{"formula": "B2 RuAl", "sg": "Pm-3m", "case": "+1.2% biaxial strain in the (001) plane", "xc": "MACE-MPA-0 (machine-learned potential)", "lowest optical phonon at the zone centre (negative if imaginary) [cm⁻¹]": 272.1}
{"formula": "GaAl4P4As", "sg": "R3m", "case": "at 8 GPa", "xc": "r2SCAN+D4", "lowest optical phonon at the zone centre (negative if imaginary) [cm⁻¹]": 56.93, "mean electronic relative permittivity": 7.776, "long-wavelength refractive index (mean over directions)": 2.788, "birefringence (extraordinary less ordinary index)": -0.004}
{"formula": "RuIrO3", "sg": "R3c", "xc": "PET-OMat-S (machine-learned potential)", "remark": "doubtful: it relaxed to a cell whose proportions differ from the given one's by over 8%", "lowest optical phonon at the zone centre (negative if imaginary) [cm⁻¹]": 151.1}
{"formula": "CoIr3Ge2Si2", "sg": "P4mm", "xc": "PET-OMat-S (machine-learned potential)", "lowest optical phonon at the zone centre (negative if imaginary) [cm⁻¹]": -91.56}
{"formula": "MgZnPb2Sb4", "sg": "I-4", "xc": "MACE-MPA-0 (machine-learned potential)", "lowest optical phonon at the zone centre (negative if imaginary) [cm⁻¹]": 34.43}
{"formula": "Hg5S2Se2Te", "sg": "R3m", "xc": "Stillinger-Weber (force field)", "lowest optical phonon at the zone centre (negative if imaginary) [cm⁻¹]": 25.52}
{"formula": "orthorhombic Ga₃AlP₂Sb₂", "sg": "#25", "xc": "SevenNet-0 (machine-learned potential)", "lowest optical phonon at the zone centre (negative if imaginary) [cm⁻¹]": 46.92}
{"formula": "cubic Laves phase CaPd₂", "case": "pressurized to 1.5 GPa", "xc": "r2SCAN meta-GGA", "lowest optical phonon at the zone centre (negative if imaginary) [cm⁻¹]": 66.19}
{"formula": "ceria (CeO₂)", "xc": "DFT (PBE)", "lowest optical phonon at the zone centre (negative if imaginary) [cm⁻¹]": 255.6}
{"formula": "monoclinic Sb₃AgSn", "sg": "#8", "xc": "PET-OMat-S (machine-learned potential)", "lowest optical phonon at the zone centre (negative if imaginary) [cm⁻¹]": -29.20}
{"formula": "6H-SiC", "sg": "P63mc", "case": "started as P63mc (form 2)", "xc": "DFT (PBEsol)", "lowest optical phonon at the zone centre (negative if imaginary) [cm⁻¹]": 139.5, "mean electronic relative permittivity": 7.167, "long-wavelength refractive index (mean over directions)": 2.677, "birefringence (extraordinary less ordinary index)": 0.048, "experimental value": "electronic permittivity = 6.7 (6H, 300 K), refractive index = 2.6 (6H, visible range), size of the birefringence = 0.043 (6-layer polytype, at 589 nm, Thibault's sodium-light value)"}
{"formula": "trigonal YAlN₂", "sg": "#156", "xc": "PET-OMat-S (machine-learned potential)", "lowest optical phonon at the zone centre (negative if imaginary) [cm⁻¹]": 171.4}
{"formula": "orthorhombic Ru₂CoAl₃", "sg": "#47", "xc": "DFT (PBE)", "lowest optical phonon at the zone centre (negative if imaginary) [cm⁻¹]": 81.78}
{"formula": "Ni3Zn", "sg": "Pm-3m", "xc": "DFT (PBEsol)", "lowest optical phonon at the zone centre (negative if imaginary) [cm⁻¹]": 186.7}
{"formula": "A15 V₃Pb", "xc": "r2SCAN meta-GGA", "lowest optical phonon at the zone centre (negative if imaginary) [cm⁻¹]": 66.70}
{"formula": "rhombohedral LaLuAl₂O₆", "sg": "#155", "xc": "DFT (PBEsol)", "lowest optical phonon at the zone centre (negative if imaginary) [cm⁻¹]": -124.4, "mean electronic relative permittivity": 4.369, "long-wavelength refractive index (mean over directions)": 2.090, "birefringence (extraordinary less ordinary index)": -0.043}